First-principles data

When Co (Fm-3m) is measured, the mean surface energy is 1.95 J/m² (solid-vapour, near melting point). According to GGA-PBE, the face-centered cubic cobalt metal (111) surface (12.2 Å film) has a surface energy γ of 2.1 J/m².
According to PBE+D3(BJ), InNbP₂Br₂ in No. 6 has a lattice parameter a of 6.030 angstrom, a b lattice parameter of 3.675 angstrom, a cell parameter along the c axis of 6.712 angstrom, a theoretical density of 4.807 g/cm³, a nearest-neighbor distance averaged over all atoms of 2.532 angstrom and a β (conventional cell) of 94.03 deg.
According to r²SCAN, a sheet of WSTe has a lattice parameter a of 3.364 angstrom, a nearest-neighbor distance averaged over all atoms of 2.528 angstrom, a separation of the outermost nuclei along the surface normal of 3.362 angstrom and a mean nearest-neighbour (NN) distance of tungsten for a coordination number of 6 of 2.573 angstrom.
According to GGA-PBE, Sb_Sn in SnSi₅ in No. 10 (1 in 4) has a calculated widest DOS gap near the Fermi level EF of 0.203 eV and a calculated E_LUMO − E_HOMO of 0.000 eV.
At the PET-OMat-S (machine-learned potential) level, Fe2CoNi in P4/mmm (remark: without LO-TO splitting) shows a maximum zone-center phonon frequency (no LO-TO splitting) of 253 1/cm.
According to GGA-PBE, C15 NbCo₂ has a density of electronic states g(E) within roughly 0.4 eV on either side of the Fermi level of 1.586 states/eV per atom.
According to MACE-MPA-0 (machine-learned potential), Y₂TaNbO₈ in No. 5 has a S-wave velocity of the polycrystalline material of 3.156 km/s and a ΘD (elastic) of 449.6 K.
According to PET-OMat-S+D3(BJ) (machine-learned potential), the CuPt-ordered InGaSb₂ (112̄0) surface (4.5 Å film) has a surface energy γ of 0.5 J/m².
When AgBr (Fm-3m) is measured, the band gap is 2.69 eV (an indirect gap, at 4.2 K, by optical absorption, on a pure crystal). At the GFN1-xTB (tight binding) level, V_Ag⁰ in rock-salt silver(I) bromide in No. 225 (32-atom cell) shows a calculated widest DOS gap near the Fermi level EF of 1.841 eV and a calculated E_LUMO − E_HOMO of 0.000 eV.
At the optB86b-vdW level, the (001) surface of IrPtSi2 in P21/m (6.1 Å film) shows a WF of 4.6 eV.
At the GGA-PBEsol level, Ge_Mo⁰ in WMoGeSi₃ in No. 99 (24-atom cell, from the pure elements) shows an E_f of 5.3 eV.
At the GGA-PBE level, the orthorhombic strontium zirconium oxide (001) surface in No. 62 (5.8 Å film) shows an E_vac − E_VBM of 5.3 eV.